Simulation summary

When Y2Rh5InB2 (space group P4/mbm) is calculated with r2SCAN, the interband ε2 (3 eV) is 13 and the interband ε2 (5 eV) is 12.

When MgNi2O3 (space group Immm) is calculated with r²SCAN+U shifted to the HSE06 gap, the refractive index at 589 nm (along a) is 2.04, the refractive index at 589 nm (along b) is 2.09 and the refractive index at 589 nm (along c) is 2.04.

We ran HSE06 on Na2CuMnBr6 (space group P1) and found that its sizes of the largest moments within atomic spheres (Mn) is 4.53 μB and its sizes of the largest moments within atomic spheres (Cu) is 0.58 μB.

When AgCu2CoF8 (space group C2) is calculated with r²SCAN+U+rVV10, the nearest neighbours (Cu–F) is 1.87 Å, the nearest neighbours (Co–F) is 2.01 Å and the nearest neighbours (Ag–F) is 2.05 Å.

We ran r2SCAN on double perovskite barium yttrium tantalate (space group Fm-3m) and found that its r2SCAN gap without the coupling is 4.00 eV. As measured, it has a band gap of 4.6 eV (powder, diffuse reflectance).

We ran r2SCAN on SrZnAs2 (space group I4/mmm) and found that its colour CIELAB (L*) is 54, its colour CIELAB (a*) is 8, its colour CIELAB (b*) is -12 and its colour CIELAB (C*) is 14.

When Li4US5 (space group I4/m) is calculated with r2SCAN, the field gradient Vzz (Li) is -0.028 ×10²¹ V/m², the field gradient's asymmetry (Li) is 0.86, the quadrupole coupling size (Li) is 0.027 MHz, the highest NQR line (Li) is 0.015 MHz, the field gradient Vzz (U) is 15.9 ×10²¹ V/m² and the field gradient's asymmetry (U) is 0.00.

We ran r2SCAN on Cu3Au4Ga (space group Pmma) and found that its nearest neighbours (Cu–Au) is 2.67 Å and its nearest neighbours (Au–Ga) is 2.71 Å.

We ran r2SCAN on NbCoIr (space group P63/mmc) and found that its mean spins with what they induce (Co) is 0.85 μB.

We ran r2SCAN on Zr3NbIn2 (space group Cmmm) and found that its electrons per atom (filled shells, In 5p) is 2.3 and its band centre from the Fermi level (filled shells, In 5p) is -2.34 eV.

When huntite-type ytterbium aluminum borate is calculated with r2SCAN, the bulk modulus is 205 GPa.

When BaSrAuN (space group Cmcm) is calculated with r²SCAN shifted to the HSE06 gap + SOC, the calculated onset above band gap is 0.14 eV, the onset of direct absorption at 10 per μm is 1.06 eV, the direct absorption at 589 nm is 45 per μm and the efficiency of an ideal solar cell 0.5 μm thick by direct absorption is 0.1 %.

When Sr2Cu3O4Br2 (space group I4/mmm) is calculated with r2SCAN, the Curie Weiss temperature is -154 K.

When Ba5Au2Ga (space group I4/mcm) is calculated with r2SCAN, the electrons outside the atoms per formula unit is 0.05.

We ran r²SCAN+rVV10 on La4PtTe2Se (space group P2/m) and found that its nearest neighbours (La–Pt) is 2.93 Å, its nearest neighbours (La–Se) is 3.04 Å and its nearest neighbours (La–Te) is 3.21 Å.

We ran r²SCAN+rVV10 on C4H8Br2O2Zn (space group P21/c) and found that its field gradient Vzz (Zn) is -5.25 ×10²¹ V/m², its field gradient's asymmetry (Zn) is 0.97, its quadrupole coupling size (Zn) is 15.5 MHz and its highest NQR line (Zn) is 4.12 MHz.

We ran r2SCAN on orthorhombic lanthanum gallate and found that its mean Bader charge (La) is 2.16 e, its mean Bader charge (Ga) is 2.00 e and its mean Bader charge (O) is -1.39 e.

When Mg2Ir5AlSi2 (space group P4/mbm) is calculated with r2SCAN, the mean Bader charge (Mg) is 1.67 e, the mean Bader charge (Ir) is -1.71 e, the mean Bader charge (Al) is 2.09 e and the mean Bader charge (Si) is 1.56 e.

We ran r2SCAN on Ho3AuO6 (space group P-1) and found that its hole mass (at 27° from [01−1]) is 1.5 m_e, its hole mass (at 18° from [1−1−1]) is 2.0 m_e and its hole mass (at 15° from a) is 4.3 m_e.

We ran r2SCAN on Ba3IrO6 (space group C2/m) and found that its magnetic moment is 0.00 μB per atom.

We ran r²SCAN shifted to the HSE06 gap + SOC on KNa2NpO5 (space group Immm) and found that its onset of direct absorption at 1 per μm is 2.97 eV, its calculated onset above band gap is 0.16 eV, its onset of direct absorption at 10 per μm is 4.25 eV, its direct absorption at 589 nm is 0.00 per μm and its efficiency of an ideal solar cell 0.5 μm thick by direct absorption is 4.6 %.

We ran r2SCAN on Rh4SiSb3 (space group Pm) and found that its colour CIELAB (L*) is 77, its colour CIELAB (a*) is -1, its colour CIELAB (b*) is 4 and its colour CIELAB (C*) is 4.

When RaAl2Sb2O7 (space group R32) is calculated with HSE06, the calculated least direct gap is 4.79 eV, the calculated band gap with spin-orbit coupling is 4.50 eV and the calculated least direct gap with spin-orbit coupling is 4.78 eV.

We ran r²SCAN+rVV10 on C8H24AlGe2P (space group P-1) and found that its electron effective mass is 5.80 electron masses.